K3SiTe3 (C2/m): theory against experiment

### Density
| source | value | notes |
|---|---|---|
| r2SCAN+rVV10 | 3.43 g/cm³ | calculated |
| DFT (PBEsol) | 3.44 g/cm³ | calculated |
| DFT (r2SCAN) | 3.32 g/cm³ | calculated |
| expt. | 3.37 g/cm³ | monoclinic, calculated from X-ray cell |

### Volume
| source | value | notes |
|---|---|---|
| hybrid DFT (HSE06) | 38.17 Å³/atom | calculated |
| SevenNet-0 (machine-learned potential) | 39.14 Å³/atom | calculated |
| DFT (r2SCAN) | 37.75 Å³/atom | calculated |
| r2SCAN+rVV10 | 36.57 Å³/atom | calculated |
| DFT (PBEsol) | 36.42 Å³/atom | calculated |
| expt. | 37.13 Å³/atom | diffraction |